Computed values

Formula & Symmetry & Case & measured & Functional & Remark & Volume [Å³/atom] \\
\hline
Cd7S2Se3Te2 & R3m & - & - & DFT (r2SCAN) & - & 29.5 \\
Al$_2$CuGa & Cmcm, orthorhombic & - & - & DFT (PBEsol) & - & 15.5 \\
WSi5C6 & P3m1 & - & - & hybrid DFT (HSE06) & - & 10.7 \\
LiAg4Cl5 & I4/m & - & - & DFT (PBEsol) & - & 19.7 \\
lanthanum orthotantalate & Cmc2$_1$, orthorhombic & -3% isotropic strain within the (100) plane & unstrained LaTaO4 (Cmc21): volume = 13.70 Å³/atom (diffraction) & PET-MAD-S 1.6 (machine-learned potential) & - & 13.0 \\
Al$_2$GaIr$_2$PdTi$_3$ & Amm2, orthorhombic & - & - & hybrid DFT (HSE06) & - & 15.1 \\
BaCu$_2$ & Cmmm, orthorhombic & - & - & HSEsol & - & 24.4 \\
Ca$_2$O$_4$Ta & I4/mmm, tetragonal & pressurized to 2 GPa & - & DFT (PBEsol) & - & 13.2 \\
Ge4Sn2S4TeSe & Cm & - & - & DFT (r2SCAN) & doubtful: it relaxed to a cell whose proportions differ from the given one's by over 8% & 24.5 \\
Pb$_6$SnTe$_7$ & R-3m, rhombohedral & - & - & hybrid DFT (HSE06) & - & 34.2 \\
MnP-type IrSi & Pnma & - & volume = 13.99 Å³/atom (diffraction) & DFT (LDA) & - & 13.8 \\
C$_2$TaTi & P-6m2, hexagonal & - & - & SCAN & - & 10.9 \\
WRu5Al4 & P4/mmm & - & - & PET-OMat-S (machine-learned potential) & - & 13.9 \\
CInMoTi & P-6m2, hexagonal & - & - & BLYP & - & 15.6 \\
TiIr7 & Fm-3m & -1% biaxial strain in the (001) plane & - & DFT (r2SCAN) & - & 14.1 \\
LuSb2O4Cl & P4/mmm & - & - & DFT (r2SCAN) & - & 15.3 \\
RuSn$_2$ & I4/mcm, tetragonal & -1% isotropic strain within the (110) plane & unstrained RuSn2 (I4/mcm): volume = 19.37 Å³/atom (diffraction) & hybrid DFT (HSE06) & - & 19.0 \\
BiIPb$_2$ & R-3m, rhombohedral & - & - & DFT (LDA) & - & 34.6 \\
AsCa$_2$MgSb & Cmc2$_1$, orthorhombic & pressurized to 6 GPa & - & DFT (PBEsol) & - & 24.0 \\
CoGe2 & Fm-3m & - & - & SevenNet-0 (machine-learned potential) & - & 15.2 \\
YAgSe2 & P-3m1 & - & - & r2SCAN+D3(BJ)-ATM & - & 23.8 \\
YGaCO & R-3m & - & - & DFT (r2SCAN) & - & 13.6 \\
GeIrPd$_3$Si$_3$ & R3, rhombohedral & - & - & N12 & - & 14.0 \\
BGa$_3$N$_2$P$_2$ & Pm, monoclinic & - & - & DFT (PBEsol) & - & 13.5 \\
ditantalum pentoxide & Cmmm, orthorhombic & pressurized to 3 GPa & Ta2O5 (Pmmm) at ambient pressure: volume = 12.73 Å³/atom (diffraction) & hybrid DFT (HSE06) & - & 13.6 \\
Ba4PbO5 & I4 & +2% biaxial strain in the (001) plane & - & SCAN+rVV10 & - & 20.8 \\
C40 tungsten silicide & - & -0.5% uniaxial strain parallel to [1-100] & unstrained WSi2 (I4/mmm): volume = 13.48 Å³/atom (diffraction) & DFT (r2SCAN) & - & 13.3 \\
tellurium disulfide & R-3m, rhombohedral & -2% isotropic strain within the (0001) plane & - & rVV10 & - & 25.1 \\
NiPdV$_4$ & Cmmm, orthorhombic & -3% isotropic strain within the (001) plane & - & SevenNet-l3i5 (machine-learned potential) & - & 13.1 \\
AgCu$_4$Y & F-43m, cubic & - & - & optB86b-vdW & - & 14.9 \\
ordered Sn$_{0.4}$Si$_{0.2}$Ge$_{0.4}$ & R3m, rhombohedral & pressurized to 4 GPa & - & HISS & - & 25.0 \\
Sb2O2Se & I4/mmm & - & - & DFT (PBEsol) & - & 16.5 \\